{"formula": "Y₄ScAl₅", "sg": "P4/mmm, #123", "xc": "r2SCAN meta-GGA", "lattice constant a [Å]": 3.545, "lattice constant c [Å]": 17.92, "density [g/cm³]": 3.947, "mean distance to the nearest neighbour [Å]": 3.059}
{"formula": "YbWO₄", "sg": "Cmmm, #65", "xc": "HSE06 hybrid DFT", "density of states within about 0.2 eV of the Fermi level [states/eV per atom]": 0.480}
{"formula": "Mg2Be4SeS5", "sg": "P1", "xc": "r2SCAN meta-GGA", "hole mass (harmonic mean over directions) [m_e]": 0.613, "highest zone-centre vibration of the computed cell [cm⁻¹]": 559.8, "energy of mixing from MgBe2Se3 and MgBe2S3 in the Cc structure [meV/atom]": 3.578}
{"formula": "HgZn₂In₂O₆", "sg": "R3m, #160", "xc": "DFT (PBEsol)", "calculated band gap [eV]": 0.00}
{"formula": "MgAg₂GeS₄", "sg": "I4̄, #82", "xc": "DFT (PBEsol)", "elastic constant C13 [GPa]": 57.45, "elastic constant C33 [GPa]": 79.05, "elastic constant C44 [GPa]": 21.57, "Poisson's ratio (Hill average)": 0.378, "longitudinal speed of sound in a polycrystal [km/s]": 4.563, "transverse speed of sound in a polycrystal [km/s]": 2.018}
{"formula": "ZnGe", "sg": "Cmc2₁, #36", "xc": "DFT (PBEsol)", "formation energy [eV per atom]": 0.21}
{"formula": "Ta₂Mo", "sg": "P3̄m1, #164", "xc": "DFT-LDA", "density of states within about 0.2 eV of the Fermi level [states/eV per atom]": 0.957}
{"formula": "NbIr2", "sg": "I4/mmm", "xc": "DFT (PBEsol)", "lowest optical phonon at the zone centre (negative if imaginary) [cm⁻¹]": 80.68}
{"formula": "YZn₃Al₄", "sg": "P4/mmm, #123", "xc": "r2SCAN+SOC", "volume [Å³ per atom]": 17.9}
{"formula": "VAu4", "sg": "C2/m", "xc": "DFT (PBEsol)", "density of states within about 0.4 eV of the Fermi level [states/eV per atom]": 0.764, "largest spin moment on one atom [μB]": 2.021, "observed": "VAu4 (I4/m): ordered moment = 1 μB (for V, pulsed-field magnetization)"}
{"formula": "double perovskite Ba₂InSbO₆", "xc": "HISS+SOC", "calculated band gap [eV]": 4.05}
{"formula": "Cu₂NiZrO₄", "sg": "P2/m, #10", "xc": "revPBE0", "largest spin moment on one atom [μB]": 1.749}
{"formula": "Hf₂InN", "sg": "P6₃/mmc, #194", "xc": "AM05", "volume [Å³ per atom]": 16.3}
{"formula": "Ca₄AsSbO", "sg": "I4mm, #107", "xc": "PBEsol+D3", "formation energy [eV per atom]": -1.86}
{"formula": "MgZn₂CdTe₄", "sg": "Pm, #6", "xc": "r2SCAN meta-GGA", "lowest optical phonon at the zone centre (negative if imaginary) [cm⁻¹]": 38.42}
{"formula": "CsGaGeSeS₃", "sg": "P1, #1", "xc": "DFT-LDA", "calculated smallest direct gap [eV]": 1.527}